rocksalt YAs (space group Fm-3m), non-spin-polarized | r²SCAN | average volume per atom: 24.7 Å3/atom; vs experiment: YAs (Fm-3m): volume 24.21 Å³/atom (diffraction)
Sn2Ge3Te3SeS (space group R3m) | r²SCAN+rVV10 | crystal density: 5.88 g/cm3 | cohesive energy: 3.41 eV/atom
GaZn$_2$Y (space group Cmcm) | r²SCAN | compression modulus: 84 GPa
Al$_2$LiPS$_2$ (space group Pnnm) | r²SCAN | crystal density: 2.13 g/cm3 | energy above the convex hull of competing phases: 20 meV atom⁻¹ | cohesive energy: 4.22 eV/atom
GaHg$_3$Er$_2$ (space group P3m1), (10-12) slab, alt. termination | r²SCAN | γ$_{surf}$: 1.01 J m⁻²
Mg$_2$AcSi$_2$ (space group P4/mmm) | r²SCAN | formation energy from the elements: -0.48 eV/atom
LiCuO2 (space group P63/m), temperature: 300 | HSE | highest principal lattice thermal conductivity at 300 K from the Peierls–Boltzmann equation with the HSE06 hybrid functional: 71.87 W/mK | directionally averaged lattice thermal conductivity κ$_L$ of the isotopically pure crystal at 300 K from the HSE06 phonon BTE: 26.00 W/mK | four-phonon scattering rate normalized to the total rate for heat-carrying phonons at 300 K (BTE at the HSE06 level): 11.4 % | MFP below which phonons contribute 50% of κ$_{lat}$ at 300 K (HSE06, BTE): 54.0 nm | lattice thermal conductivity along the a axis at 300 K from the Boltzmann transport equation with HSE06: 2.49 W/mK | b-axis lattice thermal conductivity at 300 K (HSE06, phonon BTE): 2.49 W/mK
SnSb2 (space group P-3m1) | GGA-PBEsol | crystal density: 7.08 g/cm3 | energy above the convex hull of competing phases: 28 meV atom⁻¹ | density of states at the Fermi level: 0.54 per eV per atom
NaPt2S3 (space group P63mc) | optB86b-vdW | average volume per atom: 20.2 Å3/atom
ZnAl (space group R-3m) | r²SCAN | middle principal plasma frequency normalised by the highest: 0.91 | solar-weighted absorptance of a planar surface: 13 % | light transmittance τ$_v$ of a layer of thickness 10 nm under daylight illumination: 8 % | −ε$_1$/ε$_2$ at 633 nm: 1.23 | reflectance R at λ = 633 nm: 84 % | reflectance contrast between polarisations at 633 nm: 4 points
Co2O3 (space group Pbcn), (100) surface, no spin | r²SCAN | ionisation energy: 5.34 eV
Ta$_2$MgO$_4$ (space group Pnnm), temperature: 300 | Boltzmann equation in PET-MAD, on a structure that the potential relaxed and DFT didn't | directionally averaged lattice contribution to the thermal conductivity at 300 K (MLFF + BTE): 38.77 W/mK | highest principal lattice thermal conductivity at 300 K from the Peierls–Boltzmann equation with a machine-learned force field: 56.06 W/mK | smallest eigenvalue of κ$_{lat}$ (ML potential, phonon BTE, T = 300 K): 10.77 W/mK | ratio of maximum to minimum directional lattice thermal conductivity at 300 K from the Boltzmann transport equation with a machine learning interatomic potential: 5.20 | MLIP-BTE average κ$_{lat}$ at 300 K with no isotope scattering: 39.06 W/mK | mean relative phonon linewidth at 300 K (BTE, machine-learning potential): 0.66 %
ZnNiMn (space group Cmcm) | r²SCAN | crystal density: 7.95 g/cm3 | energy above the convex hull of competing phases: 14 meV atom⁻¹ | cohesive energy: 3.34 eV/atom | density of states at the Fermi level: 0.32 per eV per atom
YOF (space group P-4) | r²SCAN | crystal density: 5.08 g/cm3 | energy above the convex hull of competing phases: 33 meV atom⁻¹ | cohesive energy: 6.77 eV/atom; vs experiment: YOF (phase not stated): density 5.18 g/cm³
IrTe$_3$ (space group P2$_1$/c), (100) slab | r²SCAN+rVV10 | γ$_{surf}$: 0.18 J m⁻²
W$_4$SiTe$_8$ (space group F-43m) | r²SCAN+rVV10 | compression modulus: 78 GPa
AlHgSi$_5$As$_3$ (space group P1) | G0W0 with spin-orbit coupling | theoretical band gap E$_g$: 1.51 eV
Sc2(SeO3)3 (space group P63/m) | r²SCAN | compression modulus: 20 GPa
SrBa$_4$O$_4$ (space group R-3m) | r²SCAN, from the optical spectrum | Drude plasma frequency: 2.10 eV
ordered CeTa$_{1.5}$Nb$_{1.5}$Se$_3$S$_3$ (space group P-62m) | r²SCAN | formation energy from the elements: -1.42 eV/atom
CdRb$_2$GeS$_4$ (space group Pca2$_1$), (201) slab | r²SCAN+rVV10 | γ$_{surf}$: 0.46 J m⁻²
BeZn$_3$B$_6$O$_{13}$ (space group R3m) | GGA-PBEsol | rigidity modulus: 101 GPa | modulus of elasticity in tension: 255 GPa
Ga2SbP (space group I-42d), temperature: 300 | r²SCAN | c-axis κ$_{lat}$ at 300 K from first-principles Boltzmann transport (r²SCAN): 25.95 W/mK
InLiS$_2$ (space group R-3m), gap: G0W0 | r²SCAN with the gap of G₀W₀@r²SCAN, with independent particles | largest principal static electronic refractive index n(0): 2.41 | single-oscillator energy E$_0$: 6.9 eV